Calculated properties

CuGa2SiN4 in P-6m2, No. 187
functional: MACE-MPA-0 (machine-learned potential)
volume per atom: 10 A^3/atom

MnGa4 in Im-3m, No. 229
functional: GGA-PBEsol
volume per atom: 17 A^3/atom

Y6AlC2Pb in P4/mmm, -2% biaxial strain in the (001) plane
functional: PET-OMat-S (machine-learned potential)
volume per atom: 23 A^3/atom

Pb2HfSnO6 in P4/mmm, No. 123
functional: GGA-PBE
volume per atom: 14 A^3/atom

Fe5Co2Ni3 in P2/m, No. 10
functional: PET-OMat-S (machine-learned potential)
volume per atom: 11 A^3/atom

ordered In0.25Ga0.75S in P3m1, No. 156
functional: PBE+D3(BJ)
volume per atom: 22 A^3/atom

Pb3Sn3STe5 in Pmmm, No. 47
functional: r²SCAN+rVV10
volume per atom: 32 A^3/atom

2H-GeC, at 3 GPa
functional: r²SCAN+D3(BJ)
volume per atom: 12 A^3/atom

ordered Sn0.5Ge0.25Si0.25 in Pmm2, No. 25
functional: MACE-MPA-0 (machine-learned potential)
volume per atom: 28 A^3/atom

rock-salt SrSe, at 4 GPa
functional: r2SCAN meta-GGA
volume per atom: 29 A^3/atom
measured: SrSe (Fm-3m) at ambient pressure: volume 30.23 Å³/atom (diffraction)

KScO2 in R-3m, No. 166
functional: DFT-LDA
volume per atom: 13 A^3/atom

Cu8O3S in P-42m, No. 111, uniaxial strain ∥ [110]: +2%
functional: MACE-MPA-0+D3(BJ) (machine-learned potential)
remark: doubtful: it relaxed to a cell whose proportions differ from the given one's by over 8%
volume per atom: 14 A^3/atom

Zr4SiO10 in R-3m, No. 166
functional: SevenNet-l3i5 (machine-learned potential)
volume per atom: 11 A^3/atom

In2AlPAs2 in Imm2, No. 44
functional: GGA-PBE
volume per atom: 26 A^3/atom

ordered Sc0.5In0.5N in P3m1, No. 156
functional: r2SCAN meta-GGA
volume per atom: 12 A^3/atom

zeta-FeZn13, ε_biax = +2% in the (001) plane
functional: MACE-MPA-0 (machine-learned potential)
volume per atom: 15 A^3/atom
measured: unstrained FeZn13 (C2/m): volume 14.66 Å³/atom (293 K, diffraction)

Nb2Se5 in Pmmn
functional: GGA-PBEsol
volume per atom: 29 A^3/atom

PbSc2ZrO6 in R32
functional: r2SCAN meta-GGA
volume per atom: 13 A^3/atom

CoAgTe4 in P21/c, No. 14
functional: GGA-PBEsol
volume per atom: 23 A^3/atom

TaNbO5 in P2/m, -1% biaxial strain in the (100) plane
functional: CHGNet 0.3.0 (machine-learned potential)
volume per atom: 18 A^3/atom

CsRbZrF6 in P-3m1, No. 164, P-3m1 chemical order, 100% hetero-pairs
functional: PET-MAD-S 1.6 (machine-learned potential)
volume per atom: 18 A^3/atom

ThGd in Pm-3m
functional: GGA-PBEsol
remark: not the ground state
volume per atom: 30 A^3/atom

TaSbO5 in Amm2, No. 38
functional: SCAN
volume per atom: 14 A^3/atom

AuCs in Pm-3m, No. 221
functional: GGA-PBE
volume per atom: 42 A^3/atom
measured: volume 38.60 Å³/atom (293 K, diffraction)

WMo in Cmmm, +1.5% biaxial strain in the (010) plane
functional: EAM (force field)
volume per atom: 16 A^3/atom

AuCoAs2 in P-3m1, No. 164
functional: WC
volume per atom: 16 A^3/atom

beta-TaNO in P21/c, No. 14
functional: CHGNet 0.3.0 (machine-learned potential)
volume per atom: 11 A^3/atom
measured: volume 10.76 Å³/atom (diffraction)

ordered In0.5Ga0.5As0.5Sb0.5 in P3m1, No. 156
functional: PET-OMAD-S (machine-learned potential)
volume per atom: 28 A^3/atom

zinc-blende ZnTe, ε_biax = +0.75% in the (001) plane
functional: GGA-PBEsol
volume per atom: 28 A^3/atom
measured: unstrained ZnTe (F-43m): volume 28.08 Å³/atom (diffraction)

hexagonal La2O2S, ε_biax = -1.2% in the (10-10) plane
functional: GGA-PBE
volume per atom: 20 A^3/atom
measured: unstrained La2O2S (P-3m1): volume 19.70 Å³/atom (diffraction)

MoSn4S10 in P-3m1, at 4 GPa
functional: vdW-DF-cx
volume per atom: 20 A^3/atom

PdAu2In3 in Cmmm, No. 65
functional: r2SCAN meta-GGA
volume per atom: 22 A^3/atom